{"compound": "Th2N3H", "space_group": "P3m1", "system": "(10-10) surface", "method": "r2SCAN+rVV10", "surface energy σ [J m⁻²]": 1.2}
{"compound": "Si: silicon with 1 As and 3 Si added, in charge state +2, structure 3adf91", "method": "Our DFT code (PBEsol)", "energy relative to the initial configuration [eV]": 0.35}
{"compound": "⅓ CN + ⅓ Cl + ⅓ I on Si(111) at +1% strain", "method": "VASP (PBE)", "grafting energy [eV per site]": -0.389, "IP [eV]": 6.29, "electron affinity [eV]": 5.78}
{"compound": "BN: monolayer hexagonal BN with 2 C and 2 O added, structure ba3880", "method": "Our DFT code (PBEsol)", "energy relative to the initial configuration [eV]": 0.65}
{"compound": "LiBiCr2O8", "space_group": "C2", "system": "(101) surface", "method": "r2SCAN+rVV10", "semilocal ionization energy [eV]": 8.04, "electron affinity Eea calculated with a semilocal XC functional [eV]": 5.89}
{"compound": "FNZr", "space_group": "P-421m", "method": "HSE06+D3", "average volume per atom [A^3/atom]": 12}
{"compound": "Ac2BiI2", "space_group": "R-3m", "method": "r2SCAN+rVV10", "ΔHf [eV/atom]": -1.5}
{"compound": "Ni2Pd4Pt3V", "space_group": "Pm", "method": "r²SCAN", "site magnetic moment (max.) [Bohr magnetons]": 1.25, "magnetisation μ0M [T]": 0.12, "modulus of the electron spin polarization P(EF) [%]": 36}
{"compound": "Mg15Os6As2H36", "space_group": "Imm2", "method": "HSE", "calculated band gap [eV]": 3.2}
{"compound": "ruthenium (10-11) twin interface decorated with two boron atoms", "method": "GGA-PBE", "interfacial energy of the grain boundary [J m⁻²]": -0.925, "work of separation W_sep [J m⁻²]": 4.51, "Rice–Wang embrittling potency [eV per solute]": 0.673, "E_seg of the least bound solute [eV]": -1.83}
{"compound": "BaRu4Sc2Ti3(001)", "space_group": "P4/nmm", "method": "r²SCAN", "work function φ [eV]": 2.9}
{"compound": "Al4Ga2Pt3", "space_group": "P-3m1", "method": "r²SCAN", "magnetic moment [Bohr magnetons per atom]": 0.0}
{"compound": "CoLaSi3", "space_group": "I4mm", "method": "r²SCAN", "density ρ [g/cm^3]": 5.60, "decomposition energy (negative if stable) [meV atom⁻¹]": -8, "cohesive energy of the solid [eV/atom]": 5.15, "DOS at EF [per eV per atom]": 0.37}
{"compound": "AgBiCl2S", "space_group": "Cmcm", "method": "vdW-DF3-opt2", "magnetic moment [Bohr magnetons per atom]": 0.0}
{"compound": "Pd3Tl", "space_group": "Pm-3m", "method": "r2SCAN+rVV10", "average volume per atom [A^3/atom]": 16, "experimental value": "Pd3Tl (I4/mmm): volume = 16.11 Å³/atom (diffraction)"}
{"compound": "HfZr2(21-30)", "space_group": "P6/mmm", "method": "r²SCAN", "work function φ [eV]": 3.8}